DFT results

Sc4Ga3AlN8 (P3m1)
functional: PET-OMat-S (machine-learned potential)
lowest optical phonon at the zone centre (negative if imaginary): 54.67 cm⁻¹

PdCoSi2 (P21), biaxially strained by -3% in the (001) plane
functional: GGA-PBE
density of states within about 0.2 eV of the Fermi level: 0.401 states/eV per atom

Sn2CO6 (C2)
functional: DFT-LDA
volume: 12 Å³/atom

Ni3Bi2S2 (C2/m)
functional: GGA-PBEsol
calculated band gap: 0.0 eV
lab value: band gap 0 eV (a metal, no gap)

molybdenum
functional: MS2
volume: 15 Å³/atom
lab value: volume 15.58 Å³/atom (diffraction)

wurtzite InAs (P63mc), -3% biaxial strain in the (0001) plane
functional: B3PW91
calculated band gap: 0.5 eV
lab value: InAs (wurtzite, P63mc): band gap 0.48 eV (nanostructure, 10 K, polarized photocurrent spectroscopy)

SiGe3 (P-4m2)
functional: HSE
calculated band gap: 0.9 eV

AlSc4Y2N7 (Imm2), under uniaxial strain of +1% in the [100] direction
functional: GGA-PBE
longest distance from N to its first shell of neighbours: 2.399 Å
mean transverse strain: -0.188 %

rhombohedral divanadium trioxide
functional: GGA-PBE
magnetic moment: 0.4 μB/atom

MnMgTe2 (P-4m2), under uniaxial strain of +2.4% in the [001] direction
functional: GGA-PBE
mean transverse strain: -0.956 %

Ba3HfSn2O9 (P4/mmm), -2% biaxial strain in the (001) plane
functional: PET-OMat-S (machine-learned potential)
energy relative to the unstrained cell: 11.74 meV/atom
mean in-plane stress, positive in tension: -6.633 GPa

SrPbSnTiO6 (I-4), -0.75% biaxial strain in the (100) plane
functional: DFT-LDA
remark: doubtful
electron effective mass: 0.69 m_e

chalcopyrite cadmium tin diarsenide (I-42d)
functional: SevenNet-l3i5 (machine-learned potential)
volume: 29 Å³/atom

VNa2O3 (Cmc21)
functional: r²SCAN
formation energy: -2.4 eV/atom

Ni8YGdMg2 (R3m)
functional: PBE+U
formation energy: -0.4 eV/atom

MoZrS4 (P-6m2)
functional: vdW-DF2
volume: 22 Å³/atom